Computed values

Compound  Symmetry  System  Theory  Remark  Result  lab value
Co₃Ru₂Mn  C2/m  -  MACE-MPA-0 (machine-learned potential)  -  lowest optical phonon at the zone centre (negative if imaginary) 100.1 cm⁻¹  -
Fe₆NiCo  Cmmm  -  DFT-PBEsol  -  energy of formation 0.02 eV per atom  -
Pd₂Pt₇La₃  R3̄m  -  PET-OMat-S (machine-learned potential)  -  bulk modulus 141 GPa  -
NbZrSe₄  P2/m  -  r²SCAN+rVV10  -  volume 23.7 Å³ per atom  -
Ge₄SOTe₂  Fmm2  -  MS-B86bl  -  theoretical band gap 0.45 eV  -
Ni₆VSi  P4/mmm  +1.6% uniaxial strain along [100]  mTASK  -  density of states within about 0.2 eV of the Fermi level 0.646 states/eV per atom  -
Ga₂CuAsSe₂  I4̄m2  -  hybrid DFT (HSE06)  -  theoretical band gap 0.91 eV  -
Pb5S2SeTe2  I4mm  at 1 GPa  DFT (r2SCAN)  -  theoretical smallest direct gap 0.712 eV  -
Al₅FeRe₄  P4/mmm  -  PET-OMat-S (machine-learned potential)  -  energy of formation -0.05 eV per atom  -
W₅Ti₂  C2/m  -  PET-OMat-S (machine-learned potential)  -  volume 16.2 Å³ per atom  -
CrRh4NiAl2  P4/mmm  -  DFT (LDA)  -  density of states within about 0.2 eV of the Fermi level 1.286 states/eV per atom; spin polarisation near the Fermi level -2.87 %; largest spin moment on one atom 2.156 μB  -
HgK₂SiTe₄  I4̄2m  -0.75% uniaxial strain along [001]  mBJ  -  mean electron mass 0.39 electron masses  -
SnHgCu₂S₂Se₂  Ama2  -  hybrid DFT (HSE06)  -  theoretical band gap 0.27 eV  -
CaBa₃O₄  Cmmm  -  DFT-PBEsol  -  mean electron mass 0.52 electron masses  -
cubic MoBaO₃  -  -  hybrid DFT (HSE06)  -  Poisson's ratio (Hill average) 0.275; longitudinal speed of sound in a polycrystal 6.913 km/s; transverse speed of sound in a polycrystal 3.852 km/s; elastic Debye temperature 544.1 K  -
Magnéli phase V₈O₁₅  -  +2.25% uniaxial strain along [010]  DFT (r2SCAN)  -  lattice constant a 5.398 Å; lattice constant b 7.148 Å; lattice constant c 13.07 Å; density 4.671 g/cm³; mean distance to the nearest neighbour 1.857 Å; shortest distance from V to its first shell of neighbours 1.730 Å  V8O15 (P-1): a = 5.42 Å (four-circle X-ray diffraction, on the paper's own axes)
La₄GeAsTe₂  P2/m  +0.5% biaxial strain in the (010) plane  PET-MAD-S 1.6 (machine-learned potential)  -  volume 32.6 Å³ per atom  -
GaInAg₄B₂S₈  C2  -  DFT (r2SCAN)  -  mean electron mass 0.21 electron masses  -
MgAg2F12  P-4m2  -  r²SCAN+D3(BJ)  -  mean electron mass 0.90 electron masses  -
TiPb₂O₄  I4/mmm  on the lattice of Ca2TiO4  TASK  -  theoretical smallest direct gap 1.695 eV  -
NbW2Mo3Co7  R3m  -  DFT (r2SCAN)  -  volume 13.0 Å³ per atom  -
Ta₂LaCsO₆  Fm3̄m  -  DFT (LDA)  -  theoretical band gap 0.00 eV  -
Al₂SeS  P2₁/m  -  PET-OMAD-S+D3(BJ) (machine-learned potential)  -  volume 21.9 Å³ per atom  -
VGaMn₃Se₈  R3m  -  DFT-PBEsol  doubtful  energy of formation -0.55 eV per atom  -
NbMoSeTe₃  P3m1  -  r²SCAN+rVV10  -  theoretical band gap 0.00 eV  -
BiInNa₂I₆  R3  -  DFT (LDA)  -  theoretical band gap 1.47 eV  -
Al₂Pt₄MnCr  P4/mmm  -  OFR2  not the ground state  density of states within about 0.2 eV of the Fermi level 0.553 states/eV per atom; spin polarisation near the Fermi level 48.55 %; largest spin moment on one atom 3.781 μB  -
Nb2Ni3  I4/mmm  -  DFT (r2SCAN)  -  density 8.883 g/cm³; mean distance to the nearest neighbour 2.590 Å; lattice constant a 3.143 Å; lattice constant c 13.70 Å; mean distance from the Ni site to its 14 nearest neighbours 2.774 Å  -
Al₃Pt₅  Pbam  -  HSE03  -  volume 14.5 Å³ per atom  -
Sb3Te4  R-3m  -  rev-vdW-DF2  -  energy of formation -0.07 eV per atom  -
VKCs₂Br₆  Fm3̄m  spins alternating (001) planes  PBEsol+SOC  -  net moment 0.00 μB per atom  -
orthorhombic KCNS  -  +1% uniaxial strain along [100]  DFT-PBEsol  doubtful: the result may have an error that comes from the set-up or the analysis  mean electron mass 0.99 electron masses  -